DFT results

Ni4Cd3Sn [Im-3m] was studied in a learned potential, on a structure that the potential relaxed and DFT didn't, where its volume of the MLFF-optimized structure without DFT optimization equals 14.72 A^3/atom, its MLIP formation energy (MLIP-relaxed structure, no DFT relaxation) equals -0.092 eV atom⁻¹ and its machine-learned force field energy above the hull of competing phases (MLFF-optimised geometry, not optimised by DFT) equals 59 meV per atom. Within r2SCAN+DMFT at 600 K with a fixed double counting, L10 FePt [P4/mmm] (double counting: fixed, kelvin: 600) is found to have a magnetic-ion contribution to the states at the poorer edge of the DMFT gap (0 if there is no gap or a wide band sets it) of 0.00 %. In the lab, AgBiI4 (rudorffite, hexagonal setting, R-3m) shows a band gap of 1.72 eV (powder, UV-vis diffuse reflectance). Within hybrid DFT (HSE06), AgBiI4 [P2/c] is found to have a calculated band gap of 2.86 eV. Within DFT (r2SCAN), Bi31RuO48 [R3] (remark: the magnetic order is undecided) is found to have a net spin moment of 0.01 μ_B/atom. Within r2SCAN+rVV10, LaAg2Sb2 [Cmcm] is found to have a shear modulus of 31 GPa and a modulus of elasticity in tension of 80 GPa. Cd2GeS4 [Fd-3m] was studied in DFT (r2SCAN), where its formation enthalpy equals -0.50 eV atom⁻¹. SiO2 [C2/m] was studied in r2SCAN+rVV10, where its self-trapping energy E_ST of a hole equals 0.68 eV and its ε_STH − ε_VBM equals 2.13 eV. Within DFT (r2SCAN), RbAg2VSe3S [P1] is found to have a calculated band gap of 0.83 eV. BaAgAsS3 [P21/c] was studied in r2SCAN+rVV10, where its average volume per atom equals 24.5 A^3/atom. The (231) surface of Mg2RhB6 [Pbam] was studied in DFT (r2SCAN), where its vacuum work function equals 4.18 eV. Rb2HI [R-3m] was studied in r2SCAN+rVV10, where its shear modulus equals 6 GPa and its modulus of elasticity in tension equals 16 GPa. Within r2SCAN+rVV10, Zn2InGaAs2Te2 [Pm] is found to have an energy relative to competing phases of 27 meV per atom. Measurements on CdGa2Se4 (I-4) find a bulk modulus of 41.5 GPa (experimental value quoted from Grzechnik et al.). CdGa2Se4 [Pc] was studied in r2SCAN+rVV10, where its bulk modulus equals 39 GPa. Within r2SCAN0, Sr8Ca7CrO16 [P-1] is found to have an average volume per atom of 15.1 A^3/atom. LaScGe [Pnma] was studied in DFT (r2SCAN), where its mass density equals 5.49 g/cc, its energy relative to competing phases equals 16 meV per atom, its cohesive energy per atom equals 4.76 eV atom⁻¹ and its electronic DOS g(E_F) equals 0.41 per eV per atom. In the lab, Lu2S3 (corundum, R-3c) shows a band gap of 3.18 eV. Within hybrid DFT (HSE06), Lu2S3 [R-3m] is found to have a calculated min. direct gap of 3.71 eV and a calculated E_gap with SO coupling of 3.09 eV. Within DFT (r2SCAN), Ti3BN [C2/m] is found to have a formation enthalpy of -1.22 eV atom⁻¹. Within r2SCANh, Mg23PtN16 [P1] is found to have a formation enthalpy of -0.82 eV atom⁻¹. Within DFT (r2SCAN), NbRh4Ge [P4/mmm] is found to have a formation enthalpy of -0.48 eV atom⁻¹. SrLa2Al2TiO9 [P3c1] was studied in DFT (r2SCAN), where its bulk modulus equals 195 GPa. La7BiO12 [R-3] was studied in r2SCAN+rVV10, where its bulk modulus equals 123 GPa. Within r2SCAN+rVV10, the (02-21) surface plane of FeZr6Br12 [R-3] is found to have a vacuum work function of 3.59 eV. Cs2BaZn4Ga4Sb8O32 [P-4] was studied in DFT (r2SCAN), where its formation enthalpy equals -1.79 eV atom⁻¹. CaCdAlSiAs [P3m1] was studied in a fit to the RPA's screening (on r2SCAN's bands), where its inverse screening length μ equals 1.21 Å⁻¹.